Within PBEsol, NaScS2 (space group R-3m) (-3% uniaxial strain along [11-20]) is found to have an energy relative to the unstrained cell of 6.283 meV/atom and a uniaxial stress, positive in tension of -3.337 GPa.
Within HISS, PtAu4Cu3 (space group Pmmm) is found to have a volume of 15.2 Å³ per atom.
TiW2S8 (space group P-3m1) was studied in r2SCAN+D3(BJ), where its electron effective mass equals 1.03 electron masses.
Sc6TeS4 (space group C2/m) was studied in BEEF-vdW (remark: doubtful: it includes the strain energy of another functional's geometry), where its formation energy equals -1.54 eV per atom.
ditungsten nitride (space group P-31m) was studied in r2SCAN, where its density equals 17.24 g/cm³, its mean distance to the nearest neighbour equals 2.068 Å, its lattice constant a equals 5.151 Å, its lattice constant c equals 4.800 Å and its mean distance from the W site to its 3 nearest neighbours equals 2.096 Å. As measured, W2N (cubic, Fm-3m) has a density of 17.8 g/cm³ (298 K).
Within TASK, Cs4RbAuO2Te (space group P4/mmm) (remark: doubtful) is found to have a hole mass (harmonic mean over directions) of 2.129 m_e.
Within optPBE-vdW, Nb7C2N5 (space group Immm) (Immm-type order, 29% pairs of dissimilar atoms) is found to have a density of states within about 0.4 eV of the Fermi level of 0.468 states/eV per atom.
W6NiGa (space group Pm-3) ((110) biaxial strain, ε = +2.4%) was studied in PET-MAD-S 1.6 (machine-learned potential), where its volume equals 15.5 Å³ per atom.
Within PBEsol, 4H-zinc monosulfide (starting from the P63mc structure) is found to have a lowest optical phonon at the zone centre (negative if imaginary) of 55.42 cm⁻¹, a mean electronic relative permittivity of 6.061, a long-wavelength refractive index (mean over directions) of 2.462 and a birefringence (extraordinary less ordinary index) of 0.012. In the lab, ZnS (sphalerite, F-43m) shows a refractive index of 2.37 (at 589 nm). In the lab, ZnS (wurtzite, P63mc) shows a size of the birefringence of 0.02. In the lab, ZnS (zincblende, F-43m) shows an electronic permittivity of 5.
AuCu3 (space group Pmm2) was studied in PBEsol, where its volume equals 13.0 Å³ per atom. Experimentally, AuCu3 (Pm-3m) has a volume of 13.08 Å³/atom (diffraction).
Within r2SCAN, TaRuCo2 (space group I4/mmm) ((001) biaxial strain, ε = +1.6%) is found to have a lattice constant a of 3.766 Å, a lattice constant c of 7.306 Å, a density of 12.82 g/cm³, a mean distance to the nearest neighbour of 2.623 Å, a shortest distance from Ru to its first shell of neighbours of 2.623 Å and a longest distance from Ru to its first shell of neighbours of 2.663 Å.
Within PBEsol, Ni3Te4 (space group C2/m) is found to have a density of states within about 0.2 eV of the Fermi level of 0.563 states/eV per atom.
La2NiAl4Ge2 (space group I4/mmm) ((100) biaxial strain, ε = -1.2%) was studied in r2SCAN, where its lattice constant c equals 19.73 Å, its density equals 5.501 g/cm³, its mean distance to the nearest neighbour equals 2.665 Å, its shortest distance from La to its first shell of neighbours equals 3.064 Å, its longest distance from La to its first shell of neighbours equals 3.191 Å and its strain normal to the (100) plane equals 0.726 %.
Within HSE06, Ba2Lu2O5 (space group P4/mmm) (at 20 GPa) is found to have a calculated smallest direct gap of 3.755 eV, a shear modulus (Hill average) of 52.94 GPa, a Young's modulus (Hill average) of 144.3 GPa, an elastic constant C11 of 297.6 GPa, an elastic constant C12 of 224.9 GPa and an elastic constant C13 of 117.1 GPa.
MgPb3SnTe5 (space group R3m) (R3m-type order, 21% pairs of dissimilar atoms) was studied in r2SCAN, where its density equals 7.128 g/cm³, its mean distance to the nearest neighbour equals 3.167 Å, its lattice constant a equals 4.514 Å and its lattice constant c equals 111.1 Å.
Within r2SCAN, bismuth antimonate (space group Cmc21) is found to have a density of 8.199 g/cm³, a mean distance to the nearest neighbour of 2.010 Å, a lattice constant a of 3.951 Å, a lattice constant b of 14.82 Å, a lattice constant c of 5.462 Å and a mean distance from the Sb site to its 6 nearest neighbours of 1.981 Å.
MoRuIrO6 (space group P3m1) was studied in PBEsol, where its volume equals 9.5 Å³ per atom.
Within r2SCAN, tetragonal zircon bismuth vanadium tetraoxide ((100) biaxial strain, ε = +1.6%) is found to have a hole mass (harmonic mean over directions) of 0.840 m_e, an energy relative to the unstrained cell of 5.910 meV/atom and a mean in-plane stress, positive in tension of 4.224 GPa.
Sc2Si4O11 (space group P-1) was studied in MACE-MPA-0+D3(BJ) (machine-learned potential), where its lowest optical phonon at the zone centre (negative if imaginary) equals -126.8 cm⁻¹.
Cd2Zn5Te7 (space group R3m) ((0001) biaxial strain, ε = +1%) was studied in r2SCAN, where its volume equals 30.8 Å³ per atom.
Within r2SCAN, YCrFeCoC (space group Pmmm) ((001) biaxial strain, ε = -3%) is found to have a magnetic moment of 0.77 μB per atom.
GdSn3 (space group P4/mmm) (-1.5% uniaxial strain along [110], other dimensions held) was studied in PBEsol, where its density of states within about 0.4 eV of the Fermi level equals 0.830 states/eV per atom, its largest spin moment on one atom equals 6.950 μB, its energy relative to the unstrained cell equals 1.930 meV/atom and its uniaxial stress, positive in tension equals -1.671 GPa.
Within PBEsol, TiMoCr2N4 (space group Pmm2) (at a pressure of 4.5 GPa) is found to have a reflectance at 589 nm of 59.59 %, a refractive index at 589 nm of 2.944, an extinction coefficient at 589 nm of 3.686, a refractive index at 193 nm of 2.304 and an extinction coefficient at 193 nm of 2.003.
HfFe2Al (space group Fm-3m) (+2% uniaxial strain along [110]) was studied in SevenNet-0 (machine-learned potential), where its volume equals 13.7 Å³ per atom.
Within MACE-MPA-0 (machine-learned potential), Sr2Cu2CdO2Se2 (space group I4/mmm) (cell parameters taken from Sr2Cu2ZnO2Se2) is found to have a shear modulus (Hill average) of 15.55 GPa, a Young's modulus (Hill average) of 44.07 GPa, an elastic constant C11 of 205.5 GPa, an elastic constant C12 of 76.53 GPa, an elastic constant C13 of 49.02 GPa and an elastic constant C33 of 97.31 GPa.
Mg2TiSiN4 (space group Pmn21) ((001) biaxial strain, ε = +0.5%) was studied in HSE06+BSE, where its binding energy of the lowest direct exciton equals 0.610 eV and its refractive index at 589 nm with excitons equals 2.411.
Within GAM, LaPd4Zn (space group Cmmm) is found to have a density of states within about 0.2 eV of the Fermi level of 0.386 states/eV per atom.
Within rev-vdW-DF2, bismuth iron oxide (space group P4mm) (+3% uniaxial deformation along [100], cell otherwise fixed) is found to have an electron effective mass of 1.96 electron masses.
ThTlAuSe3 (space group Cmcm) was studied in r2SCAN, where its formation energy equals -1.18 eV per atom.
CrVF6 (space group R-3) was studied in PBEsol+U, where its calculated band gap equals 2.42 eV.
RhNiCu3Al5 (space group P4mm) was studied in PBEsol, where its lowest optical phonon at the zone centre (negative if imaginary) equals 81.57 cm⁻¹.
Within rSCAN, WNbPt2 (space group Cmmm) (cell parameters taken from WMoPt2) is found to have a density of states within about 0.2 eV of the Fermi level of 0.697 states/eV per atom and a mean Fermi velocity of 4.573 10⁵ m/s.